formula, symmetry, case, theory, remark, top optical phonon [cm⁻¹], experimental value
BaTa2O6, C2/m, -, MACE-MPA-0 (machine-learned potential), without LO-TO splitting, 797, -
Sr4N2FI, R-3m, -, PET-MAD-S 1.6 (machine-learned potential), without LO-TO splitting, 445, -
CaCuAs, I41md, -, PET-MAD-S 1.6 (machine-learned potential), without LO-TO splitting, 226, -
CrFe2Ni9, P4/mmm, -, DFT (PBEsol), without LO-TO splitting, 290, -
Cr3W6Mo2, C2/m, -, DFT (PBEsol), without LO-TO splitting, 265, -
C4H4N6S5, P21/c, -, rVV10, without LO-TO splitting, 3470, -
Sr4In2Cu6Sn3Ge5, Fmm2, -, PET-MAD-S 1.6 (machine-learned potential), without LO-TO splitting, 227, -
V6WPd, I4/mmm, -, SevenNet-0 (machine-learned potential), without LO-TO splitting, 211, -
Pt2Ni3Si4, P3m1, -, PET-OMat-S (machine-learned potential), without LO-TO splitting, 400, -
Ni6InO8, Fm-3m, -, MACE-MPA-0 (machine-learned potential), without LO-TO splitting, 476, -
Ta4RhSi, I422, -, hybrid DFT (HSE06), without LO-TO splitting, 401, -
Cl, Cmce, at 3 GPa, DFT-LDA, without LO-TO splitting, 437, Cl (Cmce) at ambient pressure: highest zone-centre phonon 539 cm⁻¹ (Raman spectroscopy)
Hf4CN, I-4m2, -, MACE-MPA-0 (machine-learned potential), without LO-TO splitting, 519, -
ScZrP2, R-3m, -, DFT (PBEsol), without LO-TO splitting, 354, -
CsAuHgSe2, Cmme, -, DFT (PBEsol), without LO-TO splitting, 235, -
Ta2Nb3Hg, Cmmm, -, MACE-MPA-0 (machine-learned potential), without LO-TO splitting, 179, -